According to an optimally tuned hybrid with spin-orbit coupling, AgBiP2Se6 (R-3) has a computed band gap of 1.79 eV. In experiments on it, the band gap is 1.6 eV (an indirect gap, at 20 K, by optical transmission, on a thin flake).

At the r2SCAN meta-GGA level, B32In15Ir32Pt (C2/m) shows an atomic volume of 12.6 Å³/atom.

According to an optimally tuned hybrid (PBE-based, with a spin-orbit correction), BaCu2SnSe4 (barium copper tin selenide) (Ama2) has a computed smallest vertical gap minus fundamental gap at the optimally tuned hybrid level of 0.00 eV.

According to r2SCAN+rVV10, Ca2CuO3 (dicalcium cuprate) (Immm) has a formation energy per atom of -2.47 eV atom⁻¹.